Computed values

1. ε-FeSi: vdW-DF2 V/N 12 Å³ per atom
2. rhombohedral Cd2SeTe in R3m, +2% biaxial strain in the (0001) plane: DFT-PBEsol V/N 32 Å³ per atom
3. monoclinic CoRu3Si4 in Pm, -1.5% uniaxial strain along [100]: CHGNet 0.3.0 (machine-learned potential) V/N 13 Å³ per atom
4. tetragonal MgHgSe2 in P-4m2: DFT (LDA) V/N 27 Å³ per atom
5. monoclinic HfZr3O8 in C2/m: SevenNet-l3i5 (machine-learned potential) V/N 13 Å³ per atom
6. trigonal La2Au2GeIn in P3m1, +1% uniaxial strain along [1-100]: PET-OMat-S (machine-learned potential) V/N 25 Å³ per atom
7. rhombohedral RuCo3Si8 in R-3m, +2.4% biaxial strain in the (0001) plane: GFN1-xTB (tight binding) V/N 15 Å³ per atom
8. SnGe in F-43m, at 6 GPa: DFT-PBEsol V/N 26 Å³ per atom
9. hexagonal TaWO4 in P-6m2, +1.5% biaxial strain in the (0001) plane: rVV10 V/N 12 Å³ per atom
10. tetragonal CdZnTe2 in P-4m2: PET-OMAD-S (machine-learned potential) V/N 31 Å³ per atom
11. orthorhombic Ba3B2N4 in P212121, +1.6% biaxial strain in the (001) plane: PET-MAD-S 1.6+D3(BJ) (machine-learned potential) V/N 19 Å³ per atom [measured: unstrained Ba3B2N4 (P212121): volume 19.25 Å³/atom (diffraction)]
12. TiTaW2 in Cmm2: DFT-PBEsol V/N 16 Å³ per atom
13. 24R-SiC in R3m, +0.75% biaxial strain in the (0001) plane: Tersoff (force field) V/N 10 Å³ per atom [measured: unstrained SiC (24-layer polytype, R3m): volume 10.37 Å³/atom (diffraction)]
14. monoclinic TaPt3Se8 in P2/m: DFT (LDA) V/N 21 Å³ per atom
15. Sn4Ge3C in P-43m: DFT-PBE V/N 26 Å³ per atom
16. monoclinic PdNi7 in P2/m, +3% biaxial strain in the (001) plane: MACE-MPA-0 (machine-learned potential) V/N 12 Å³ per atom
17. orthorhombic RbTa2O5 in Cmmm: DFT-r2SCAN V/N 13 Å³ per atom
18. tetragonal GeSi2 in I-4m2, -0.5% biaxial strain in the (001) plane: Tersoff (force field) V/N 21 Å³ per atom
19. rhombohedral PdAu2In3 in R3m, at 8 GPa: DFT-PBE V/N 21 Å³ per atom
20. tetragonal RbLaTiO4 in I4mm: BLYP V/N 18 Å³ per atom
21. hexagonal YSi2 in P6/mmm, +3% biaxial strain in the (0001) plane: DFT-PBEsol V/N 19 Å³ per atom [measured: unstrained YSi2 (P6/mmm): volume 17.71 Å³/atom (diffraction)]
22. WVSi in I4mm: PET-OMat-S (machine-learned potential) V/N 14 Å³ per atom
23. monoclinic Cs5RbBr6 in P2/m: DFT-PBE V/N 41 Å³ per atom
24. hexagonal CoCu in P-6m2: CHGNet 0.3.0 (machine-learned potential) V/N 11 Å³ per atom